Computed values

Compound	Symmetry	Method	Result	observed
rhombohedral Cu1 O6 Ru1 Sr2	R-3	r2SCAN	largest atomic moment 1.41 μB; magnetisation 0.00 T; lead of parallel spins over the best other order -21 meV per magnetic atom	-
orthorhombic Cl4 Li1 Ti1	Fmmm	r2SCAN+rVV10	formation energy -2.00 eV/atom	-
monoclinic Cl1 K1 O5	Cm	r2SCAN	magnetic moment 0.00 μB/atom	-
MnO2	P-3m1	PBE	density 5.11 g/cm³; energy above competing phases 66 meV/atom; cohesive energy 4.99 eV/atom	MnO2 (phase not stated): cohesive energy 1299.1 kJ/mol, or 4.4881 eV per atom (enthalpy of atomisation at 298 K); MnO2 (pyrolusite, P42/mnm): density 5 g/cm³
orthorhombic Ge2 Ir1 Si1 Th1	Imm2	r2SCAN	volume 19.0 Å³/atom	-
zinc-blende InAs	F-43m	PBE	calculated band gap 0.00 eV	band gap 0.36 eV (sphalerite, at Γ)
monoclinic Bi1 Na1 O2	C2/c	r2SCAN	magnetic moment 0.00 μB/atom	-
hexagonal Mo1 S2	P6₃/mmc	HSE06+D3	volume 16.6 Å³/atom	volume 17.86 Å³/atom (diffraction)